Simulation summary

Q: What does PET-OMat-S (machine-learned potential) give for NiCuAl$_{2}$ (P4/mmm) (uniaxial strain ∥ [001]: +2%)?
A: The volume per atom is 12.6 Å^3/atom.

Q: What does PBEsol give for SrZnH$_{2}$F$_{2}$ (Cmmm)?
A: The volume per atom is 14.4 Å^3/atom.

Q: What does PET-OMat-S (machine-learned potential) give for ZnB2CGe (Pmn21)?
A: The volume per atom is 12.6 Å^3/atom.

Experiment gives unstrained BaTiO3 (Pm-3m) a volume of 12.87 Å³/atom (diffraction).
Q: What does rigid-ion Morse (force field) give for cubic BaTiO$_{3}$ (Pm-3m) (+0.75% biaxial strain parallel to (110))?
A: The volume per atom is 13.0 Å^3/atom.